Calculated properties

NbMoGe4 (C2/m) / DFT-HSE06 / formation energy from the elements -0.2 eV/atom
calcium zinc oxide (CaZn2O3) (No. 71) / MACE-MPA-0 (machine-learned potential) / lowest zone-center optical phonon frequency (negative if imaginary) -120.2 cm-1
BaSnF6 (R-3m), +2% uniaxial strain along [11-20] / DFT (LDA) / cell volume per atom 14 Å^3/atom
wurtzite GaN (P63mc) / DFT-r2SCAN / calculated energy gap 2.4 eV [experimental value: band gap 3.39 eV (bulk)]
In4AlP4As (No. 44) / DFT-r2SCAN / ρ 4.531 g cm⁻³ / average nearest-neighbor distance 2.517 Å / cell parameter a 4.139 Å / cell parameter along the b axis 4.139 Å / unit-cell parameter c 29.31 Å / mean bond length between the As site and its 4 nearest neighbours 2.609 Å
Pb3CdSe2Te2 (No. 166) / PET-OMAD-S (machine-learned potential) / formation energy from the elements -0.4 eV/atom
scandium zinc indium oxide (ScZnInO4) (No. 74) / DFT-PBEsol / Debye temperature from elastic constants 492.3 K
GaB3Sb2As2 (No. 8), -2% uniaxial strain along [010] / DFT-PBEsol / cell volume per atom 17 Å^3/atom
Tl2ICl (No. 38), -0.5% biaxial strain in the (001) plane / rVV10 / energy difference ΔE with respect to the unstrained lattice 0.262 meV/atom / direction-averaged in-plane stress σip (positive for tension) -0.237 GPa
cobaltous sulfide (No. 216) / DFT-HSE06 / density of electronic states g(E) within roughly 0.2 eV on either side of the Fermi level 0.837 states/eV per atom / mean carrier speed at the Fermi energy 6.093 10⁵ m/s
AgNi3AuSn (R3m) / DFT-PBEsol (remark: doubtful: the cell and its end members may not have kept one structure) / energy of mixing ΔE_mix (reference states: AgNi4Sn and AgAu4Sn, both in space group F-43m) 42.15 meV/atom
intermetallic Ta5W (No. 65) / DFT-r2SCAN / density of electronic states g(E) within roughly 0.4 eV on either side of the Fermi level 1.063 states/eV per atom / maximum zone-centre phonon frequency ω_max of the modelled cell 180.4 cm-1
scandium sodium selenide (ScNaSe2) (No. 160) / DFT-PBEsol / formation energy from the elements -1.5 eV/atom
intermetallic Y2Ag2Ga (No. 65) / DFT-PBEsol / bulk elastic modulus 73 GPa
InScSeTe2 (No. 166) / rVV10 / cell volume per atom 30 Å^3/atom
Ta2CrIr (P4/mmm) / BLYP / cell volume per atom 16 Å^3/atom
WMoSi2 (Imm2) / PBEsol+DMFT / maximum PM-phase persistent d-shell moment 0.021 μ_B / instantaneous d-shell moment (maximum over sites) 1.709 μ_B / m*/m_band 1.052
intermetallic Mg5CdPt4Au2 (No. 139), at 10 GPa / DFT-r2SCAN / lowest zone-center optical phonon frequency (negative if imaginary) 71.45 cm-1
Hf2TiS2Se4 (No. 156), -3% biaxial strain in the (0001) plane / r2SCAN+D3(BJ) / lowest zone-center optical phonon frequency (negative if imaginary) 19.98 cm-1
zirconium molybdenum silicide (Zr5MoSi4) (No. 83) / r2SCAN+SOC / density of electronic states g(E) within roughly 0.2 eV on either side of the Fermi level 0.452 states/eV per atom
RbCdYBrCl5 (No. 1) / DFT (LDA) (remark: doubtful: it includes the strain energy of another functional's geometry) / energy of mixing ΔE_mix (reference states: RbCdYBr6 and RbCdYCl6, both in space group P312) -0.982 meV/atom
hafnium zirconium platinum sulfide (HfZrPtS6) (No. 156) / PET-OMAD-S+D3(BJ) (machine-learned potential) / lowest zone-center optical phonon frequency (negative if imaginary) 34.13 cm-1
InTaO4 (Cmmm), on the lattice of GaTaO4 / DFT-HSE06 (remark: without LO-TO splitting) / highest phonon wavenumber at q = 0 (without LO–TO splitting) 975 cm-1 [experimental value: unstrained InTaO4 (P2/c): highest zone-centre phonon 829 cm⁻¹ (powder, Raman scattering)]
scandium aluminum nitride (ScAlN2) (No. 141), +1.5% biaxial strain in the (001) plane, other dimensions held / DFT-r2SCAN / average nearest-neighbor distance 2.036 Å / shortest Al–neighbor distance in the first coordination shell 1.981 Å / longest Al bond length in the first coordination shell 2.222 Å